Calculations on BaZnO2 [Cmcm] (-1.5% biaxial strain in the (001) plane) with HSE yield a theoretical band gap Eg of 4.05 eV. With r²SCAN, we obtain for WGa2 [Cmcm] a lowest optical-branch frequency at the BZ center (negative for an imaginary mode) of 103.0 cm⁻¹. Calculations on MnW3V8 [P-4m2] with GGA-PBEsol yield a ΔH_mix relative to WV2 (Fd-3m) and MnV2 (Fd-3m) of 34.38 meV atom⁻¹, a Poisson's ratio (Hill) of 0.330, a polycrystalline P-wave velocity of 5.707 km/s, a polycrystalline shear wave velocity of 2.873 km/s and a θD from elastic constants of 402.0 K. With r²SCAN, we obtain for Mn2AlB2 MAB phase (uniaxial [100] strain of -2%) an atomic volume of 8.8 Å3/atom. In the lab, unstrained Mn2AlB2 (Cmmm) shows a volume of 9.35 Å³/atom (diffraction). Calculations on AlAs [P42/mnm] with r²SCAN yield a C33 of 146.7 GPa, a C44 of 34.30 GPa, a Poisson's ratio (Hill) of 0.349 and an empirically estimated Vickers hardness of 3.538 GPa. In experiments on AlAs (F-43m), the Poisson's ratio is 0.27. In experiments on AlAs (sphalerite, F-43m), the microindentation hardness is 500 kgf/mm², or 4.9 GPa (50 g load). With GGA-PBEsol, we obtain for ordered NaCuSe0.5Te0.5 [P-6m2] an atomic volume of 21.7 Å3/atom. With LDA, we obtain for CaPdAg4 [F-43m] a mean density of states in a window of roughly ±0.2 eV centred on EF of 0.242 states/eV per atom. Calculations on AlCo3Ge2 [P6/mmm] with PBEsol+SOC yield a theoretical band gap Eg of 0.00 eV. With HSE, we obtain for TiTa2Cr [P4/mmm] a formation energy of 0.25 eV/atom. With LDA, we obtain for B2NP [P-4m2] (at 2 GPa) a lowest optical-branch frequency at the BZ center (negative for an imaginary mode) of 407.2 cm⁻¹. Calculations on BePb3STe3 [R3m] with r2SCAN0 yield a theoretical minimum direct band gap of 2.242 eV. Calculations on L12 TaRh3 (-3.6% strain along the [110] axis, no transverse cell relaxation) with HSE yield a lowest optical-branch frequency at the BZ center (negative for an imaginary mode) of 130.8 cm⁻¹. With r2SCAN+D4, we obtain for MgPSe2Br [C2/m] (remark: doubtful: it includes the strain energy of another functional's geometry) a formation energy of -0.81 eV/atom. Calculations on ordered PbS0.4Te0.6 [C2/m] with r²SCAN (remark: doubtful) yield an effective mass of electrons of 0.16 m_e. With HSE, we obtain for CdZn3Se3Te [Cm] a lowest optical-branch frequency at the BZ center (negative for an imaginary mode) of 35.64 cm⁻¹. With LDA, we obtain for Ag2Au2Al [C2/m] an atomic volume of 16.0 Å3/atom.